Computed values

GaBAs2 in P-4m2, -2.4% biaxial strain in the (001) plane by MS2 => volume 17 Å³ per atom
rock salt ZrN in Fm$\bar{3}$m by r²SCAN => density of states within about 0.2 eV of the Fermi level 0.327 states/eV per atom, mean Fermi velocity 10.38 10⁵ m/s, Drude plasma energy (mean over directions) 8.887 eV, resistivity times mean free path, ρλ (mean over directions) 6.724 10⁻¹⁶ Ω m²; vs experiment: ZrN (Fm-3m): plasma energy = 8.08 eV (film, Drude-Lorentz fit to a published dielectric function)
Ag$_2$CuAl in I$\bar{4}$m2 by AM05 => formation energy -0.1 eV per atom
cubic Ca$_3$PCl$_3$ by PET-MAD-S 1.6+D3(BJ) (machine-learned potential) => mean lattice thermal conductivity at 300 K 4.550 W/(m K), mean lattice thermal conductivity at 300 K with a single isotope of each element 4.630 W/(m K)
alpha-Ti in P6$_3$/mmc, (0001) biaxial strain, ε = -1.2% by r²SCAN => phonon-limited resistivity at 300 K 43 μΩ cm; vs experiment: unstrained Ti (α hcp, P63/mmc): resistivity = 42 μΩ cm
ordered AuAl$_{0.75}$Ga$_{1.25}$ in P$\bar{4}$3m by PET-OMAD-S (machine-learned potential) => transverse speed of sound in a polycrystal 1.377 km/s, elastic Debye temperature 176.2 K
YSeH in P$\bar{6}$m2 by PBEsol on HSE06 bands+SOC => electron mobility at 300 K (mean over directions) 381.7 cm²/(V s), electron mobility at 300 K (in the basal plane) 470.6 cm²/(V s), electron mobility at 300 K (along c) 203.8 cm²/(V s), electron mobility at 300 K (along the stress) 470.6 cm²/(V s), electron mobility at 300 K (across the stress, on average) 337.2 cm²/(V s), hole mobility at 300 K (mean over directions) 427.7 cm²/(V s)
TaTiC$_2$ in R$\bar{3}$m by PET-OMAD-S (machine-learned potential) => bulk modulus 261 GPa
zinc blende ZnO, (111) biaxial strain, ε = +3% by Tersoff (force field) => volume 12 Å³ per atom; vs experiment: unstrained ZnO (P63mc): volume = 11.90 Å³/atom (298 K, diffraction)
SrGaGeH in P3m1 by PBEsol (remark: doubtful) => mean distance to the nearest neighbour 2.110 Å
hcp Re by vdW-DF-C09 => resistivity times mean free path, ρλ (along c) 4.422 10⁻¹⁶ Ω m²
Ga$_2$InN$_3$ in P3m1 by HSE06@PBE => calculated band gap 1.5 eV
Nowotny–Juza LiZnP by GW (G0W0@PBEsol) => calculated band gap 1.8 eV; vs experiment: band gap = 2.04 eV (direct)
ordered Cd$_{0.5}$Zn$_{0.5}$S in P$\bar{4}$m2 by PBEsol => hole mass (harmonic mean over directions) 0.316 m_e
rutile IrO$_2$ by LDA => density of states within about 0.2 eV of the Fermi level 0.469 states/eV per atom
CsCl-type CuY by PBEsol => density of states within about 0.2 eV of the Fermi level 0.581 states/eV per atom, mean Fermi velocity 5.833 10⁵ m/s, Drude plasma energy (mean over directions) 5.223 eV, resistivity times mean free path, ρλ (mean over directions) 11.14 10⁻¹⁶ Ω m²
Lu$_3$PbC in Pm$\bar{3}$m, constrained to the Sc$_3$PbC lattice by PET-OMAD-S (machine-learned potential) (remark: without LO-TO splitting) => highest zone-center phonon 500 cm⁻¹
Heusler YPd2Pb in Fm-3m by PET-OMAD-S (machine-learned potential) => lowest optical phonon at the zone centre (negative if imaginary) 66.44 cm⁻¹
rock salt NbC in Fm$\bar{3}$m, +2.4% [110] uniaxial strain by PBEsol => phonon-limited resistivity at 300 K 20 μΩ cm; vs experiment: unstrained NbC (Fm-3m): resistivity = 35 μΩ cm (295 K, handbook value)
CdZnSe2 in P3m1, on the lattice of MgZnSe2 by PBEsol => mean distance to the nearest neighbour 2.461 Å, mean distance from the Cd site to its 4 nearest neighbours 2.573 Å
PdIn in Pm$\bar{3}$m by PBEsol (remark: without LO-TO splitting) => highest zone-center phonon 146 cm⁻¹
Cu$_3$OI in Pm$\bar{3}$m by PBEsol (remark: without LO-TO splitting) => highest zone-center phonon 313 cm⁻¹
zinc-blende AlAs in F-43m by PBE => highest zone-centre vibration of the computed cell 376.4 cm⁻¹
WAlN$_2$ in P3m1 by r²SCAN+SOC => volume 11 Å³ per atom
rock salt KF by LDA => calculated band gap 6.0 eV; vs experiment: band gap = 11.0 eV (rock-salt, approximate)
beta-cristobalite SiO$_2$ in I$\bar{4}$2d, uniaxial ε_[001] = +2%, ε$_⊥$ = 0 by PBE => calculated band gap 6.6 eV; vs experiment: unstrained SiO2 (phase not stated): band gap = 9.0 eV (300 K)
B2 IrGa by BLYP => volume 15 Å³ per atom; vs experiment: volume = 13.55 Å³/atom (diffraction)
hexagonal LiO in P6$_3$/mmc by HSE06@PBE => calculated band gap 4.4 eV; vs experiment: optical gap = 3.0 eV (powder, 295 K, UV/Vis diffuse reflectance)
RhAl in P63/mmc by PBEsol => density 7.837 g/cm³, mean distance to the nearest neighbour 2.560 Å, lattice constant a 2.844 Å, lattice constant c 7.857 Å, mean distance from the Rh site to its 12 nearest neighbours 2.702 Å; vs experiment: RhAl (Pm-3m): density = 8.1 g/cm³ (X-ray)
ordered Cd$_{0.75}$Hg$_{0.25}$Se in P$\bar{4}$3m by PBEsol => bulk modulus 52 GPa
HfPdPb in F$\bar{4}$3m by PBEsol => formation energy -0.5 eV per atom
TiHfC2 in P4/mmm by PBEsol => density of states within about 0.2 eV of the Fermi level 0.152 states/eV per atom, mean Fermi velocity 5.273 10⁵ m/s, shear modulus (Hill average) 185.0 GPa, Young's modulus (Hill average) 445.7 GPa, elastic constant C11 491.9 GPa, elastic constant C12 153.4 GPa